First-principles data

1. MgSb<sub>2</sub>Se<sub>4</sub> (No. 166): HSE06 calculated direct band gap 0.76 eV
2. Cr<sub>2</sub>O<sub>3</sub>(PO<sub>4</sub>) (No. 4): r2SCAN+U enthalpy of formation -2.1 eV atom⁻¹
3. PaTaO5 (C2/c, monoclinic): r²SCAN mean atomic volume 14 A^3/atom
4. magnesia (No. 225): r²SCAN phononic thermal conductivity κ<sub>ph</sub> parallel to the crystallographic a axis at 300 K from the BTE at the r2SCAN level 58.16 W/(m·K), κ<sub>ph</sub>(300 K) parallel to b from the Peierls–Boltzmann equation at the r²SCAN level 58.16 W/(m·K), lattice thermal conductivity along the c axis at 300 K (BTE, r2SCAN) 58.16 W/(m·K), cutoff MFP giving half of the total lattice thermal conductivity at 300 K by the BTE with the r2SCAN meta-GGA 43.2 nm, r2SCAN-BTE orientationally averaged lattice thermal conductivity at 300 K in the isotopically pure limit 66.37 W/(m·K), four-phonon contribution to the total scattering rate of heat-carrying phonons at 300 K (BTE, r2SCAN) 10.3 % [measured: thermal conductivity = 34.3 W/(m K) (ceramic, 293 K, 3-7% porosity), thermal conductivity = 60 W/(m K) (295 K)]
5. Hf<sub>2</sub>TaMn<sub>3</sub> (No. 194), (11-20) surface: r²SCAN work function 4.0 eV
6. Zr3O2 (R-3c), (0001) surface: r²SCAN surface formation energy 1.8 J m-2
7. Hg<sub>2</sub>Cd<sub>2</sub>TeSe<sub>3</sub> (No. 5): HSE06 calculated direct band gap 0.65 eV
8. TiGaGe (No. 63): r2SCAN+rVV10, from the optical spectrum intraband plasma energy ħω_p 4.57 eV
9. CuGaSeS (No. 24): r²SCAN calculated band gap E<sub>g</sub> 0.9 eV [measured: CuGaSeS (I-42d): band gap = 2.08 eV (experimental value quoted from Samanta)]
10. Y6Ni2Rh (Immm): r²SCAN net magnetic moment μ 0.0 μB per atom
11. Ag<sub>2</sub>HgGeSeS<sub>3</sub> (No. 7), wavelength: 940, thickness: 600, diameter: 5, bias: 1.2, gap: HSE06, bands: hse06: HSE06, with r2SCAN's spin-orbit correction calculated photodiode E<sub>g</sub> 1.41 eV
12. rhombohedral ZIS: r2SCAN's bands fitted to HSE06's (with spin-orbit coupling) SOC-included HSE06 gap of the input bands 1.08 eV